DFT results

crystal & space group & case & method & remark & highest-frequency Γ mode without LO–TO splitting [cm⁻¹] & experimental value \\
\hline
zinc-blende InSb & F-43m & +1% biaxial strain in the (001) plane & PBEsol & without LO-TO splitting & 171 & unstrained InSb (zinc blende, F-43m): highest zone-centre phonon = 180 cm⁻¹ (Raman spectroscopy) \\
CsNa$_{2}$Bi intermetallic & Pmmn, #59 & -1% uniaxial strain parallel to [010] & r2SCAN & without LO-TO splitting & 183 & - \\
NaIn3P2Te2 & P-4m2 & - & CHGNet 0.3.0+D3(BJ) (machine-learned potential) & without LO-TO splitting & 249 & - \\
kotulskite (palladium monotelluride) & - & (0001) biaxial strain, ε$_{∥}$ = +1%, ε$_{⊥}$ = 0 & rev-vdW-DF2 & without LO-TO splitting & 162 & - \\
mercury indium lead bromide HgIn$_{2}$PbBr$_{4}$ & C2/m, #12 & - & HSE06 & without LO-TO splitting & 123 & - \\
yttrium indium aluminum nitride YIn$_{2}$AlN$_{4}$ & Cmmm, #65 & - & PBEsol & without LO-TO splitting & 595 & - \\
Zn$_{3}$Se$_{2}$Te & P3m1, #156 & - & Stillinger-Weber (force field) & without LO-TO splitting & 323 & - \\
alpha-silver aluminate & - & at 12 gigapascals & r2SCAN & without LO-TO splitting & 766 & AgAlO2 (3-layer polytype, R-3m) at ambient pressure: highest zone-centre phonon = 711 cm⁻¹ (powder, Raman) \\
Zr$_{4}$InN$_{2}$S & P$\bar{6}$m2, #187 & - & PBEsol & without LO-TO splitting & 533 & - \\
Pd2Te & P63/mmc & - & r2SCAN & without LO-TO splitting & 177 & - \\
cobalt monoboride & Pnma, #62 & (001)-plane biaxial strain: -0.8% & r2SCAN & without LO-TO splitting & 755 & - \\
MgAg$_{2}$SiS$_{4}$ & I$\bar{4}$2m, #121 & at 4 gigapascals & r²SCAN+D3(BJ) & without LO-TO splitting & 541 & - \\
InAl$_{2}$NAs$_{2}$ & P3m1, #156 & (0001)-plane biaxial strain: -1.5% & PBEsol & without LO-TO splitting & 671 & - \\
silicon diselenide & Ibam, #72 & at 2 gigapascals & rVV10 & without LO-TO splitting & 473 & SiSe2 (bulk chain structure of edge-sharing tetrahedra, Ibam) at ambient pressure: highest zone-centre phonon = 515 cm⁻¹ (Raman) \\
TaAu intermetallic & Cmcm, #63 & keeping the TaPt lattice & HSE06 & without LO-TO splitting & 205 & - \\
Ba$_{2}$SrPbPt$_{2}$O$_{6}$ & Cm, #8 & - & SevenNet-l3i5 (machine-learned potential) & without LO-TO splitting & 556 & - \\
MgCdSi2P4 & I-4 & -1.2% biaxial strain in the (001) plane & HISS & without LO-TO splitting & 512 & - \\
CsPSSe$_{2}$ & Immm, #71 & -1.6% uniaxial strain parallel to [100] & PET-OMAD-S (machine-learned potential) & without LO-TO splitting & 506 & - \\
ScPtGa intermetallic & P6$_{3}$/mmc, #194 & keeping the TiPtGa lattice & BEEF-vdW & without LO-TO splitting & 313 & - \\
Co3NiCu8 & P-3m1 & - & HSE06 & doubtful: the result may have an error that comes from the set-up or the analysis; without LO-TO splitting & 253 & - \\
TiIn3N4 & Pm & - & GFN1-xTB (tight binding) & without LO-TO splitting & 645 & - \\
Ga$_{4}$NP$_{2}$As & Cm, #8 & - & GFN1-xTB (tight binding) & without LO-TO splitting & 386 & - \\
Cd2GeSe4 & I-4 & - & PET-MAD-S 1.6 (machine-learned potential) & without LO-TO splitting & 274 & - \\
purple plague (AuAl2) & Fm-3m & -1% biaxial strain in the (111) plane & r2SCAN & without LO-TO splitting & 270 & - \\
zinc oxide & F$\bar{4}$3m, #216 & -1.6% uniaxial strain parallel to [110] & PBEsol & without LO-TO splitting & 398 & unstrained ZnO (P63mc): highest zone-centre phonon = 551.7 cm⁻¹ (single crystal, 10 K, inelastic neutron scattering) \\
HfZrRuZn intermetallic & I4/mmm, #139 & keeping the HfNbRuZn lattice & PET-MAD-S 1.6 (machine-learned potential) & doubtful: it relaxed to a cell whose proportions differ from the given one's by over 8%; without LO-TO splitting & 232 & - \\
rubidium sodium calcium fluoride Rb$_{2}$NaCaF$_{6}$ & Fm$\bar{3}$m, #225 & - & PBEsol & without LO-TO splitting & 399 & - \\
InGa$_{3}$BAs$_{5}$ & R3m, #160 & - & PBEsol & without LO-TO splitting & 611 & - \\
copper metasilicate & Pmma, #51 & (001)-plane biaxial strain: -0.5% & HSE06+D3(BJ) & not the ground state; without LO-TO splitting & 1119 & - \\
ZnCdO2 & P4/mmm & +3.6% uniaxial strain along [001] & vdW-DF2 & without LO-TO splitting & 377 & - \\
Ga$_{4}$In intermetallic & C2/m, #12 & - & PET-OMat-S (machine-learned potential) & without LO-TO splitting & 188 & - \\
Mg$_{2}$Y$_{3}$Sc intermetallic & P4/mmm, #123 & - & MACE-MPA-0 (machine-learned potential) & without LO-TO splitting & 209 & - \\